Simulation summary

| crystal | symmetry | case | observed | method | remark | result |
|---|---|---|---|---|---|---|
| SrSeO4 | I41/a | (001) surface, 9.1 Å film | - | HLE17 | - | ionization energy 9.00 eV |
| tetragonal bismuthyl chloride | P4/nmm, #129 | neutral oxygen vacancy (V_O), vs. pure elements, 24 atoms/cell | - | PBEsol+D3 | doubtful: it includes the strain energy of another functional's geometry | defect formation enthalpy ΔH_f 3.93 eV |
| delafossite YCuO2 | R-3m | Li substituting for Cu, 1 in 13 | - | DFT-LDA | doubtful: it includes the strain energy of another functional's geometry | substitution energy -2.32 eV |
| UNi2 | P63/mmc | neutral U-on-Ni antisite (site 2 of 2), 36-atom cell | - | DFT (PBEsol) | - | average outward displacement of the defect's nearest neighbors 0.114 Å; largest displacement of a host atom 0.201 Å |
| pentamolybdenum trisilicide (Mo₅Si₃) | C2/c, #15 | molybdenum-site hafnium (Hf_Mo) (15-fold site), 1-in-20 replacement | - | rev-vdW-DF2 | - | density of states N(E) averaged over approximately E_F ± 0.4 eV 0.596 states/eV per atom |
| CuSnSbSe₃ | P2₁/m, #11 | - | - | DFT (PBEsol) | - | V/N 23.8 Å³ per atom |
| TbAl2 | Fd-3m | - | - | MS0 | - | density of states N(E) averaged over approximately E_F ± 0.4 eV 0.803 states/eV per atom; spin polarisation near the Fermi level -47.57 %; max. atomic spin moment m_s 5.979 Bohr magnetons |
| ordered BeSiP₁.₅As₀.₅ | C2, #5 | arsenic-site tellurium (Te_As), 1-in-6 replacement | - | DFT (PBEsol) | - | substitution energy 1.24 eV |
| strontium titanium antimonide SrTiSb₂ | R3̄m, #166 | (112̄0) surface plane, 8.2 Å thick layer | - | r2SCAN meta-GGA | - | ionization energy 3.75 eV |
| zirconium ruthenium indium silicide Zr₆RuInSi | P6̄, #174 | - | - | WC | doubtful: it includes the strain energy of another functional's geometry | excess enthalpy over a mechanical mixture of P6̄2m Zr₆RuSi₂ and P6̄2m Zr₆RuIn₂ -9.369 meV per atom |
| beta-indium(II) selenide | P6₃/mmc, #194 | selenium-site titanium (Ti_Se), 1-in-16 replacement | undoped InSe (P63/mmc): band gap 1.34 eV (single crystal, 17 K, optical absorption edge) | BEEF-vdW | - | computed width of the largest electronic gap close to E_F 0.200 eV; computed energy of the lowest unoccupied state relative to the highest occupied state 0.200 eV |
| CoNiCu₂ intermetallic | P3m1, #156 | - | - | DFT (PBEsol) | - | formation enthalpy 0.02 eV/atom |
| CaPd₂Ga₃ intermetallic | P6/mmm, #191 | - | - | r2SCAN+D3(BJ)-ATM | - | density of states N(E) averaged over approximately E_F ± 0.4 eV 0.402 states/eV per atom |
| ordered Hf₀.₇₅Zr₀.₂₅O₂ | P4̄2m, #111 | - | - | TM | doubtful: it includes the strain energy of another functional's geometry | formation enthalpy -3.59 eV/atom |
| rubidium silver oxide RbAgO₂ | Pmmm, #47 | neutral oxygen vacancy (V_O), 32-atom simulation cell | - | r2SCAN meta-GGA | - | average outward displacement of the defect's nearest neighbors 0.001 Å; largest displacement of a host atom 0.100 Å |
| orthorhombic calcium metagermanate perovskite | - | calcium-site strontium (Sr_Ca), 1-in-8 replacement | - | r2SCAN+D3(BJ)+SOC | - | substitution energy 0.43 eV |
| sodium chromium fluoride Na₂CrF₄ | P2₁/c, #14 | (010) surface plane, 9.4 Å thick layer | - | SCAN+rVV10 | - | CBM depth below vacuum 1.27 eV |
| FeNiCu₂ intermetallic | P4mm, #99 | (110) surface plane, 3.5 Å thick layer | - | r2SCAN meta-GGA | - | surface energy 2.01 J/m^2 |
| barium zirconium oxide (BaZrO₃) | I4/mcm, #140 | - | - | rigid-ion Morse (force field) | doubtful | compression modulus 181 GPa |
| Mn2Fe4Ga2C | P4/mmm | - | - | DFT-LDA | - | density of states N(E) averaged over approximately E_F ± 0.4 eV 0.826 states/eV per atom; spin polarisation near the Fermi level -36.82 %; max. atomic spin moment m_s 2.144 Bohr magnetons |
| TiNi₈ intermetallic | I4/mmm, #139 | (101) surface plane, 12.7 Å thick layer | - | r2SCAN meta-GGA | - | surface energy 2.68 J/m^2 |
| Ti₂Pd₂Ag intermetallic | P4/mbm, #127 | (100) surface plane, 7.4 Å thick layer | - | optB88-vdW | - | work function Φ 4.16 eV |
| HgGeTe | P3m1, #156 | mercury-site gallium (Ga_Hg), Ga doping level: 25% | - | r2SCAN+rVV10 | - | density of states N(E) averaged over approximately E_F ± 0.4 eV 0.321 states/eV per atom |
| Y3Cu2Zn4 | C2/m | (001) surface, 22.7 Å film | - | HSE06 hybrid DFT | - | computed band gap 0.00 eV |
| Sc2HfPd9 | P4/mmm | neutral Pd vacancy (site 3 of 4), 24-atom cell, from the pure elements | - | r2SCAN meta-GGA | - | defect formation enthalpy ΔH_f 1.97 eV |
| Zr₆B₂CS₃ | P1̄, #2 | neutral carbon-on-boron antisite defect (C_B), vs. pure elements, 36 atoms/cell | - | DFT (PBEsol) | - | defect formation enthalpy ΔH_f -0.57 eV |
| Hf₆CrSn₂ intermetallic | P6̄2m, #189 | - | - | r2SCAN meta-GGA | - | V/N 20.8 Å³ per atom |
| RaMnTeO₆ | P312, #149 | neutral oxygen vacancy (V_O), vs. pure elements, 27 atoms/cell | - | r2SCAN+rVV10 | doubtful: it includes the strain energy of another functional's geometry | defect formation enthalpy ΔH_f 3.32 eV |
| gold antimonide Au₃Sb₂ | Ibam, #72 | antimony-site tin (Sn_Sb), 1-in-12 replacement | - | DFT-LDA | doubtful: it includes the strain energy of another functional's geometry | substitution energy -0.34 eV |
| PdCuAl2 | P4/mmm | Co substituting for Cu, 1 in 8 | - | r2SCAN meta-GGA | doubtful | substitution energy -0.29 eV |
| molybdenum aluminum antimonide MoAlSb | I4mm, #107 | (100) surface plane, 5.2 Å thick layer | - | HSE06 hybrid DFT | - | density of states N(E) averaged over approximately E_F ± 0.2 eV 0.412 states/eV per atom |
| NiAlSn intermetallic | F4̄3m, #216 | - | - | DFT (PBEsol) | - | density of states N(E) averaged over approximately E_F ± 0.4 eV 0.327 states/eV per atom |